First-principles data

## SnPtCo2O4 in C2/m
PBEsol results
V/N: 11 Å³ per atom

## ordered W0.5Mo0.5 in Imma
LDA results
electronic density of states near the Fermi level (within about 0.2 eV): 0.546 states/eV per atom
average electron speed at the Fermi level: 7.310 10⁵ m/s

## ZnTe in F-43m
r²SCAN+D3(BJ)-ATM+SOC results
V/N: 28 Å³ per atom
experiment: volume 28.08 Å³/atom (diffraction)

## SrTi2SnO6 in P4/mmm
AM05 results
V/N: 12 Å³ per atom

## Li5SbO5 in C2/m
vdW-DF-cx results
average electron effective mass: 0.52 m₀

## MnGe in P213
SCAN results
magnetic moment: 1.1 μB/atom
experiment: saturation moment per atom 0.95 μB (B20, in a saturating field, 5 K, approximate; field-induced technical saturation above about 13 T, helimagnet, magnetization curves)

## ordered Ba0.75Sr0.25MoO4 in P1, +1.5% biaxial strain in the (010) plane
r2SCAN results
a: 5.648 Å
lattice parameter b: 7.369 Å
lattice constant c: 10.97 Å
ρ_calc: 4.780 g/cm^3
average distance from each atom to its closest neighbor: 1.925 Å
shortest center-to-vertex distance in the Sr coordination polyhedron: 2.638 Å

## Sr2ZrSnO6 in P4/m
PBEsol results
harmonic mean of the directional hole effective masses: 1.125 m₀

## Mn3SeO6 in R-3
CHGNet 0.3.0 (machine-learned potential) results
elastic constant C44: 40.00 GPa
Poisson's ratio (Voigt–Reuss–Hill average): 0.359
longitudinal sound velocity v_l (polycrystalline): 6.133 km s⁻¹
isotropic aggregate V_S: 2.879 km s⁻¹
elastic-constant Debye temperature T_D: 423.5 K

## MnCoNi2 in F-43m, on the lattice of PdCoNi2
LDA results
magnetic moment: 1.5 μB/atom

## ordered Cd0.5Zn0.5Se in P3m1, at 6 GPa
r²SCAN+SOC results
harmonic mean of the directional hole effective masses: 0.303 m₀

## SnS2 in P63/mmc
MACE-MPA-0 (machine-learned potential) results
remark: doubtful: it includes the strain energy of another functional's geometry
relative energy E_rel (reference: I4/m structure): 186.8 meV per atom

## InBiSe2 in R-3m
r2SCAN results
ρ_calc: 6.962 g/cm^3
average distance from each atom to its closest neighbor: 3.026 Å
a: 4.280 Å
lattice constant c: 21.73 Å
average distance from the In site to its 6 nearest neighbors: 3.144 Å

## TiVFe2 in P4/mmm, +1% biaxial strain in the (001) plane
MACE-MPA-0 (machine-learned potential) results
V/N: 13 Å³ per atom

## ReRu in R-3m
LAK results
remark: doubtful: it includes the strain energy of another functional's geometry
relative energy E_rel (reference: P-3m1 structure): 96.19 meV per atom

## GeSnO4 in P21/m
PBEsol results
average distance from the Sn site to its 4 nearest neighbors: 2.020 Å

## PdAg2Cu3Sn2 in Pm
PET-MAD-S 1.6 (machine-learned potential) results
remark: without LO-TO splitting
maximum zone-center phonon frequency (no LO-TO splitting): 186 cm⁻¹

## cubic cesium lead bromide
LDA results
V/N: 38 Å³ per atom
experiment: volume 40.45 Å³/atom (diffraction)

## LiCaAlF6 in P-31c, -1.5% biaxial strain in the (0001) plane
HSE06@PBE results
calculated bandgap: 10.3 eV
experiment: unstrained LiCaAlF6 (P-31c): band gap 12.65 eV (single crystal, synchrotron VUV reflection and luminescence excitation spectra)

## GeGa2S4 in I-4m2
PBE results
electronic density of states near the Fermi level (within about 0.2 eV): 0.223 states/eV per atom

## La2Lu2N3F3 in Pm, +1% biaxial strain in the (001) plane
r2SCAN results
a: 6.115 Å
lattice parameter b: 3.744 Å
lattice constant c: 6.956 Å
ρ_calc: 7.584 g/cm^3
average distance from each atom to its closest neighbor: 2.312 Å
shortest center-to-vertex distance in the La coordination polyhedron: 2.314 Å

## Pb2HfSnO6 in P4/m
SevenNet-0 (machine-learned potential) results
lowest ω_opt(Γ) (< 0 if imaginary): -73.43 cm⁻¹

## ordered KTa0.5Nb0.5O3 in R3m, -4.5% biaxial strain in the (11-20) plane
PBE results
E(ε) − E(0): 55.85 meV per atom
direction-averaged in-plane stress σ_ip (positive for tension): -16.71 GPa

## Na2Cu2MoO6 in C2
PBEsol results
average distance from the Mo site to its 6 nearest neighbors: 1.935 Å

## ordered Sc0.75Ga0.25N in Cmmm
PBEsol+SOC results
calculated bandgap: 0.5 eV

## ordered BiSbSe0.5Te2.5 in Cm
r²SCAN+D3(BJ) results
remark: doubtful: it includes the strain energy of another functional's geometry
formation energy per atom: -0.2 eV atom⁻¹

## polar orthorhombic zirconia, +1.5% uniaxial strain along [010]
HSE06@PBE results
calculated bandgap: 5.8 eV
experiment: unstrained ZrO2 (P21/c): band gap 5.5 eV

## CdGeBr6, free-standing 2D crystal
HSE06@PBE results
calculated minimum direct energy gap: 2.631 eV

## CsKH6SnO6 in R3
r2SCAN results
a: 6.945 Å
lattice constant c: 12.55 Å
ρ_calc: 3.732 g/cm^3
average distance from each atom to its closest neighbor: 1.297 Å
shortest center-to-vertex distance in the O coordination polyhedron: 0.978 Å
longest O bond length in the first coordination shell: 0.980 Å

## In2GaAlP4 in Fmm2
PBE results
V/N: 23 Å³ per atom

## CaMg2As2 in P-3m1
PBE results
elastic constant C13: 24.75 GPa
elastic constant C33: 85.76 GPa
elastic constant C44: 38.26 GPa
Poisson's ratio (Voigt–Reuss–Hill average): 0.211
longitudinal sound velocity v_l (polycrystalline): 5.418 km s⁻¹
isotropic aggregate V_S: 3.278 km s⁻¹

## NbTiN2 in P-6
PBEsol results
V/N: 11 Å³ per atom